Simulation summary

| crystal | space group | case | functional | remark | result | experimental value |
|---|---|---|---|---|---|---|
| wurtzite SnC | P6_3mc | - | rev-vdW-DF2 | - | calculated largest Eg near the Fermi energy 0.968 eV; calculated energy of the lowest unoccupied state relative to the highest occupied state 0.968 eV | - |
| V12CdHgGe2 | Fm-3 | - | PBE | doubtful: it includes the strain energy of another functional's geometry | enthalpy of mixing ΔH_mix from the Pm-3 end members V6HgGe and V6CdGe -1.844 meV per atom | - |
| zinc blende ScN | - | - | revTPSS | - | calculated largest Eg near the Fermi energy 2.399 eV; calculated energy of the lowest unoccupied state relative to the highest occupied state 2.399 eV | ScN (Fm-3m): band gap = 0.9 eV |
| BiSb3Se4Te2 | Pm | sheet, 2 layers | LDA | doubtful | CBM depth below vacuum 4.9 eV | - |
| GeBi2Te4 | - | Pb substituting for Bi in a sheet, under +1% of biaxial strain in its plane, 1 in 8 | PBEsol | doubtful: the moment doesn't fit the electron count, so bands are partly filled on this k-mesh | cell spin magnetic moment 0.634 Bohr magnetons; maximum spin magnetic moment on a single atom 0.045 Bohr magnetons | - |
| LiAg3O2 | Ibam | neutral O_i, 24-atom cell, from the pure elements | PBEsol | doubtful: it includes the strain energy of another functional's geometry | formation enthalpy 1.0 eV | - |
| MoReS2Te2 | Cm | two-dimensional structure, 1 layer | PBE+rVV10L | - | density of states N(E) averaged over approximately EF ± 0.2 eV 0.440 states/eV per atom | - |
| W2C | Pbcn | neutral W_i, 24-atom cell, W-rich | PBEsol | - | formation enthalpy 7.8 eV | - |
| PbSnI6 | R3 | two-dimensional structure, 1 layer | r²SCAN+rVV10 | - | VBM depth below vacuum 6.4 eV | - |
| PdNiGeSi | Pmm2 | (110) surface, 7.1 Å film | PBEsol | - | work function Φ 4.8 eV | - |
| Si2GeO6 | C222 | - | PBE+D3 | doubtful: it includes the strain energy of another functional's geometry | enthalpy of mixing ΔH_mix from the P6222 end members SiO2 and GeO2 3.740 meV per atom | - |
| TaS2 | R-3m | - | PET-MAD-S 1.6 (machine-learned potential) | doubtful: it includes the strain energy of another functional's geometry | formation energy per atom -1.2 eV/atom | TaS2 (P63/mmc): formation enthalpy = -354 kJ/mol (powder, Kubaschewski's thermochemical tables) |
| Sn3GeTe4Se4 | - | two-dimensional structure | PBEsol | - | mean nearest-neighbour distance 2.734 Å; height difference Δz between the highest and lowest atoms 3.464 Å; unit-cell parameter a 7.688 Å; average distance between Te and its 3 nearest neighbours 2.892 Å | - |
| ordered Ta0.5Nb0.5P | Pc | (010) facet, 14.1 Å film | PBEsol | - | E_surf 2.5 J/m² | - |
| KCrSb2S7 | C2 | - | r²SCAN | - | net spin moment 0.3 μB/atom | - |
| ZrNi | - | (001) film, about 8 Å thick, with Si for the outermost Ni | LDA | - | density of states N(E) averaged over approximately EF ± 0.2 eV 1.043 states/eV per atom | - |